Computed values

Task: estimate the PET-OMAD-S+D3(BJ) (machine-learned potential) result for ordered Ga0.5Al0.5Sb (space group No. 160) (remark: without LO-TO splitting).
Answer: top zone-centre optical mode 328 1/cm

Task: estimate the PBEsol result for YScN2 (space group P4/mmm) (-1% uniaxial strain along [110]) (remark: without LO-TO splitting).
Answer: top zone-centre optical mode 523 1/cm

Task: estimate the SevenNet-0 (machine-learned potential) result for the lead zirconium tin oxide Pb2ZrSnO6 (space group No. 25) (remark: without LO-TO splitting).
Answer: top zone-centre optical mode 677 1/cm

Task: estimate the PBE result for ordered Ga0.5Al0.5P0.5Sb0.5 (space group No. 156) (remark: without LO-TO splitting).
Answer: top zone-centre optical mode 404 1/cm

Q: What does PBE give for B2S2Te (space group No. 109) (at 1.5 GPa) (remark: without LO-TO splitting)?
A: The top zone-centre optical mode is 767 1/cm.

Q: What does PET-OMat-S (machine-learned potential) give for RuPdNiSi6 (space group P3m1) (remark: without LO-TO splitting)?
A: The top zone-centre optical mode is 348 1/cm.

Task: estimate the PBEsol result for hexagonal close-packed Ru (-3.6% biaxial strain in the (11-20) plane) (remark: without LO-TO splitting).
Answer: top zone-centre optical mode 328 1/cm

Experiment gives CsI (Pm-3m) a highest zone-centre phonon of 63.7 cm⁻¹ (give or take 1.7).
Q: What does AM05 give for CsCl-type CsI (space group No. 221) (remark: without LO-TO splitting)?
A: The top zone-centre optical mode is 47 1/cm.

Task: estimate the PBE result for InBPSb (space group P3m1) (remark: without LO-TO splitting).
Answer: top zone-centre optical mode 641 1/cm

Task: estimate the vdW-DF-cx result for intermetallic LiSnBi (space group No. 216) (remark: without LO-TO splitting).
Answer: top zone-centre optical mode 179 1/cm

Task: estimate the PBE+D3(BJ) result for Sb2STe2 (space group No. 160) (at 3 GPa) (remark: without LO-TO splitting).
Answer: top zone-centre optical mode 218 1/cm

Task: estimate the PET-MAD-S 1.6 (machine-learned potential) result for ZrSi4C5 (space group No. 44) (remark: without LO-TO splitting).
Answer: top zone-centre optical mode 894 1/cm

Q: What does MACE-MPA-0 (machine-learned potential) give for the barium tin lead oxide Ba2SnPbO6 (space group No. 123) (remark: without LO-TO splitting)?
A: The top zone-centre optical mode is 608 1/cm.

Task: estimate the PBEsol result for Cu3Se2 (space group P4mm) (remark: without LO-TO splitting).
Answer: top zone-centre optical mode 239 1/cm

Experiment gives unstrained SnO2 (rutile, P42/mnm) a highest zone-centre phonon of 779.2 cm⁻¹ (powder, Raman).
Q: What does LDA give for tetragonal rutile SnO2 (+2% uniaxial strain along [001]) (remark: without LO-TO splitting)?
A: The top zone-centre optical mode is 740 1/cm.

Q: What does MACE-MPA-0 (machine-learned potential) give for ordered K1.5Li0.5CrO4 (space group No. 164) (remark: without LO-TO splitting)?
A: The top zone-centre optical mode is 964 1/cm.